Calculated properties

Within DFT (PBEsol), Hg2Sn (Fm-3m) is found to have a DOS within ~0.2 eV of EF of 0.358 states/eV per atom, an average Fermi velocity of 10.57 10⁵ m/s, an elastic stiffness coefficient c11 of 47.54 GPa, an elastic stiffness coefficient c12 of 44.06 GPa and an elastic stiffness coefficient c44 of -1.29 GPa.
NaSb (Fm-3m) was studied in PBE+D3(BJ), where its enthalpy of formation equals 0.22 eV/atom. As measured, NaSb (P21/c) has a formation enthalpy of -66.2 kJ/mol, or -0.343 eV/atom.
BaCaAu2Si2 (Pmm2) (ε_[001] = -3%, uniaxial) was studied in DFT (PBEsol), where its largest Ca–ligand distance in the first coordination shell equals 3.398 Å and its strain averaged over the two transverse directions equals 1.217 %.
CdZn5O6 (P3m1) was studied in PBE0@PBE, where its calculated E_gap equals 2.40 eV.
Ga7PAs6 (R3m) was studied in DFT (PBE), where its cell volume per atom equals 23.3 Å³ per atom.
Within r2SCAN meta-GGA, AgCu4 (C2/m) ((100)-plane biaxial strain: +2%) is found to have a largest Ag–ligand distance in the first coordination shell of 2.734 Å.
Sr2PbO4 (Pbam) was studied in r2SCAN meta-GGA, where its calculated E_gap equals 1.82 eV. Experimentally, it has an optical gap of 1.75 eV (roughly, at room temperature, by diffuse reflectance, on a powder).
Within DFT-LDA, Ge2Fe2O5 (P-3m1) is found to have a net magnetic moment μ of 0.78 Bohr magnetons per atom.
Within DFT-LDA, RuNiSi2 (P21) ((100)-plane biaxial strain: +1.6%) is found to have a minimum optical phonon frequency ω_min at the Γ point (imaginary modes negative) of 136.7 1/cm.
bcc Fe (Im-3m) was studied in DFT (PBEsol), where its incompressibility equals 220 GPa. When it is measured, the bulk modulus is 165 GPa.
Cs4SnPb3Br12 (Im-3m) was studied in DFT (PBEsol), where its cell volume per atom equals 40.0 Å³ per atom.
Pd2Si (Pnma) was studied in SevenNet-0 (machine-learned potential) (remark: without LO-TO splitting), where its highest-frequency Γ mode without LO–TO splitting equals 343 1/cm.
ordered Hf0.75Ti0.25C (Cmmm) (strained +4.5% in shear between [010] and [100]) was studied in LAK, where its calculated E_gap equals 0.00 eV.
TiWRu2 (P4/mmm) was studied in DFT (PBEsol), where its DOS within ~0.2 eV of EF equals 0.720 states/eV per atom and its average Fermi velocity equals 4.512 10⁵ m/s.
AuGaBr4 (Cmmm) was studied in PBE+D3(BJ) (remark: doubtful), where its mass density equals 5.817 g/cm^3.
GaBP2 (P-4m2) was studied in r2SCAN meta-GGA, where its θD from the mean sound velocity equals 645.2 K.
alpha-Ti ((0001)-plane biaxial strain: +0.8%) was studied in DFT (PBE), where its cell volume per atom equals 17.6 Å³ per atom. Measurements on unstrained Ti (P63/mmc) find a volume of 17.66 Å³/atom (diffraction).
Within DFT (PBEsol), Ga4N3F3 (C2) is found to have a mass density of 5.827 g/cm^3, a mean NN distance of 1.948 Å, a lattice parameter a of 9.693 Å, a lattice constant b of 4.813 Å, a cell length c of 5.356 Å and a β (conventional cell) of 120.5 deg.
Within DFT (PBE), Na4AgCl5 (Immm) (-1.5% uniaxial strain along [010]) is found to have a largest Na–ligand distance in the first coordination shell of 2.861 Å and a strain averaged over the two transverse directions of 0.377 %.
Within WC, In2GaAlO6 (R3) (+0.8% biaxial strain in the (0001) plane) is found to have a calculated E_gap of 1.62 eV.
Within DFT (PBE), beta-TaNO (P21/c) (ε_[001] = -1.2%, uniaxial) is found to have a lattice parameter a of 5.014 Å, a lattice constant b of 5.079 Å, a cell length c of 5.159 Å, a mass density of 10.82 g/cm^3, a mean NN distance of 2.036 Å and a shortest center-to-vertex distance in the N coordination polyhedron of 2.062 Å. As measured, TaNO (baddeleyite (monoclinic), P21/c) has a = 4.967, b = 5.035, c = 5.183 Å (300 K, powder XRD, on the paper's own axes).
Na3As (P63/mmc) was studied in optB86b-vdW (remark: without LO-TO splitting), where its highest-frequency Γ mode without LO–TO splitting equals 215 1/cm.
Ba2OsAlO6 (Fm-3m) was studied in DFT (PBEsol) (remark: not the ground state), where its net magnetic moment μ equals 0.26 Bohr magnetons per atom.
Within DFT (PBEsol), CuAu-ordered GaP0.5As0.5 is found to have a cell volume per atom of 21.3 Å³ per atom.
wurtzite ZnSe was studied in DFT-LDA, where its cell volume per atom equals 21.7 Å³ per atom. When it is measured, the volume is 22.39 Å³/atom (diffraction).
MgSnTa2O8 (Amm2) ((010)-plane biaxial strain: +1%) was studied in r2SCAN meta-GGA, where its me* equals 1.12 mₑ.
WVS4 (P-3m1) was studied in PBE+D3(BJ), where its cell volume per atom equals 17.0 Å³ per atom.
Within r2SCAN meta-GGA, ordered W0.5Mo0.5O3 (Amm2) ((001)-plane biaxial strain: -2%) is found to have a strain energy of 10.10 meV per atom and an average in-plane stress (tensile positive) of -5.751 GPa.
ordered Hf0.25Ti0.75Si (Pmmm) was studied in PET-OMAD-S (machine-learned potential), where its cell volume per atom equals 14.9 Å³ per atom.
Within PBE+D3(BJ), ScCl3 (R-3) ((0001)-plane biaxial strain: +3%) is found to have a lattice parameter a of 6.542 Å, a cell length c of 17.55 Å, a mass density of 2.318 g/cm^3, a mean NN distance of 2.506 Å, a shortest center-to-vertex distance in the Sc coordination polyhedron of 2.506 Å and a largest Sc–ligand distance in the first coordination shell of 2.508 Å. Measurements on unstrained ScCl3 (DO5, R-3) find a = 6.39, c = 17.82 Å. Measurements on unstrained ScCl3 (rhombohedral, R-3) find a density of 2.39 g/cm³ (298 K, X-ray density).
Sc3AlO6 (R-3) was studied in MACE-MPA-0 (machine-learned potential), where its arithmetic mean of the Voigt and Reuss shear moduli equals 86.89 GPa, its E_VRH equals 224.3 GPa, its elastic stiffness coefficient c11 equals 308.0 GPa, its elastic stiffness coefficient c12 equals 143.4 GPa, its elastic stiffness coefficient c13 equals 106.9 GPa and its elastic stiffness coefficient c33 equals 284.2 GPa.
TiVO3 (R-3) (+1% biaxial strain in the (11-20) plane) was studied in DFT (PBE), where its net magnetic moment μ equals 0.00 Bohr magnetons per atom.